PBEsol run on ZrNiO₃ (R-3), +0.5% biaxial strain in the (10-10) plane finished: volume = 11.2 Å³ per atom
r²SCAN+SOC run on LaPdGe2Si (I4mm) finished: volume = 19.6 Å³ per atom
PBEsol run on ordered Sn₀.₂₅Si₀.₂₅Ge₀.₅ (P-4m2), at 0.5 GPa finished: volume = 24.4 Å³ per atom
HSE06 run on Sr₃OTe₂ (P-3m1) finished: volume = 29.7 Å³ per atom
SevenNet-l3i5 (machine-learned potential) run on GdScO3 (Pnma), +2% uniaxial strain along [100] finished: volume = 12.9 Å³ per atom; vs expt.: unstrained GdScO3 (Pnma): volume = 12.47 Å³/atom (diffraction)
r2SCAN run on HgZnSeS (Cc), +1.2% uniaxial strain along [010] finished: volume = 24.2 Å³ per atom
PBEsol run on Ba2Sc2Ag2S4TeSe (Amm2) finished: volume = 24.2 Å³ per atom
WC run on BiIn₂Sb (P-4m2) finished: volume = 36.8 Å³ per atom
r²SCAN+SOC run on CuLaMgP₂ (P3m1), -2.4% biaxial strain in the (11-20) plane finished: volume = 20.0 Å³ per atom
HSE06+D3(BJ) run on Zn₃Sb₆SeS₂ (Cm) finished: volume = 26.4 Å³ per atom
r2SCAN run on Pt₃IrTi₄Ge₄ (P-43m) finished: volume = 17.5 Å³ per atom
PBEsol run on ZnMg₃KPAs₂ (Pmm2) finished: volume = 23.2 Å³ per atom
LDA run on AlB2N3 (Cm), at 2.5 GPa finished: volume = 8.3 Å³ per atom
PBEsol+SOC run on CuCaTeF (P4/nmm), -1.5% biaxial strain in the (001) plane finished: volume = 18.0 Å³ per atom
HSE06 run on GaCdAuTe₃ (P1) finished: volume = 31.7 Å³ per atom
r2SCAN run on ScAsS (P4/nmm) finished: volume = 18.2 Å³ per atom
LDA run on C49 zirconium disilicide, at 12 GPa finished: volume = 14.9 Å³ per atom; vs expt.: ZrSi2 (Cmcm) at ambient pressure: volume = 16.71 Å³/atom (diffraction)
vdW-DF2 run on Cu₃Ni₂Hf (Cmmm) finished: volume = 14.4 Å³ per atom
r²SCAN+D3(BJ) run on Mo₃HfC₄ (Cmmm) finished: volume = 10.7 Å³ per atom
r2SCAN run on Hf4AlC2Te (P-6m2) finished: volume = 17.1 Å³ per atom
r2SCAN run on ordered In₂S₀.₅Se₀.₅ (C2/m), -1% biaxial strain in the (001) plane finished: volume = 26.4 Å³ per atom
r²SCAN+D3(BJ) run on BCl (P4₂/nmc), at 1.5 GPa finished: volume = 19.2 Å³ per atom; vs expt.: BCl (P42/nmc) at ambient pressure: volume = 22.29 Å³/atom (diffraction)
MS0 run on IrScMgSi (F-43m) finished: volume = 15.4 Å³ per atom
HSE06 run on NiPb₂N₂ (Fmmm) finished: volume = 18.1 Å³ per atom